First-principles data

With HSE06@PBE, we obtain for MgCd3Se4 [Amm2] (+3% uniaxial strain along [100], other dimensions held) a theoretical minimum direct band gap of 1.563 eV.
With HSE06@PBE, we obtain for Na2TaNbO6 [Pmm2] (at 6 GPa) a theoretical minimum direct band gap of 4.088 eV.
With HSE06@PBE, we obtain for CaLa2S4 [I-42d] (+1% biaxial strain in the (001) plane) a theoretical minimum direct band gap of 3.314 eV. Experiment gives unstrained CaLa2S4 (Th3P4 type, I-43d) a band gap of 2.7 eV (powder).
Calculations on orthorhombic CsPbBr3 [Pnma] with WC yield a theoretical minimum direct band gap of 2.852 eV.
Calculations on Hf3SiO8 [P2/m] with DFT-HSE06 yield a theoretical minimum direct band gap of 4.691 eV.
Calculations on La2YAlO6 [P-6m2] (on the lattice of La2ScAlO6) with DFT-PBE yield a theoretical minimum direct band gap of 3.801 eV.
Calculations on LuYTa2O8 [C2] with HSE03 yield a theoretical minimum direct band gap of 5.591 eV.
With revPBE+D3(BJ), we obtain for Mg4As2Te [P-6m2] (on the lattice of Mg4As2Se) a theoretical minimum direct band gap of 1.217 eV.
With revPBE, we obtain for Ge4SSeTe2 [Pm] a theoretical minimum direct band gap of 0.482 eV.
With DFT-HSE06, we obtain for HfSiO4 [Cmmm] a theoretical minimum direct band gap of 3.562 eV.
Calculations on In2AlP3 [P3m1] with DFT-PBEsol yield a theoretical minimum direct band gap of 1.167 eV.
Calculations on SnO2 [P3_121] with PBE0@PBE yield a theoretical minimum direct band gap of 4.134 eV. In experiments on SnO2 (tetragonal, P42/mnm), the band gap is 3.6 eV.
Calculations on Bi2Te3 [R-3m] (+1% biaxial strain in the (0001) plane) with HSEsol yield a theoretical minimum direct band gap of 0.439 eV. As measured, unstrained Bi2Te3 (R-3m) has a smallest direct gap of 0.18 eV.
With DFT-PBEsol, we obtain for SbTaO4 [Pmn21] a theoretical minimum direct band gap of 2.119 eV. Measurements on SbTaO4 (Pna21) find a band gap of 3.7 eV (powder, diffuse reflectance).
Calculations on HfSSe [P3m1] (-1.5% uniaxial strain along [0001]) with GW (G₀W₀@PBE) yield a theoretical minimum direct band gap of 2.450 eV.
With HSE06@PBE, we obtain for CdZnGa4O8 [F-43m] a theoretical minimum direct band gap of 3.604 eV.
With DFT-PBEsol, we obtain for LiBiSeTe [Pmn21] (+3% uniaxial strain along [001]) a theoretical minimum direct band gap of 1.070 eV.
Calculations on WMoSe3Te [P3m1] (-4.5% uniaxial strain along [1-100]) with HSE06@PBE yield a theoretical minimum direct band gap of 1.587 eV.
Calculations on a sheet of ordered In0.5Ga0.5Se with HSE06@PBE yield a theoretical minimum direct band gap of 2.151 eV.
Calculations on wurtzite GaP [P63mc] (+2.4% uniaxial strain along [11-20]) with PBE0@PBE yield a theoretical minimum direct band gap of 2.430 eV. Measurements on GaP (P63mc) find a band gap of 2.19 eV (nanostructure, film, 10 K, photoluminescence excitation).
Calculations on ordered In0.4Al0.6As [R3m] with GW (G₀W₀@PBE) yield a theoretical minimum direct band gap of 1.548 eV.
With DFT-PBE, we obtain for PbSi3C4 [P3m1] (+0.75% uniaxial strain along [11-20]) a theoretical minimum direct band gap of 0.995 eV.
Calculations on a sheet of MoSe2 (on the lattice of MoS2) with DFT-PBE yield a theoretical minimum direct band gap of 1.891 eV.
Calculations on As3N5 [Imm2] (+2.4% biaxial strain in the (100) plane, other dimensions held) with r2SCAN+rVV10 yield a theoretical minimum direct band gap of 2.085 eV.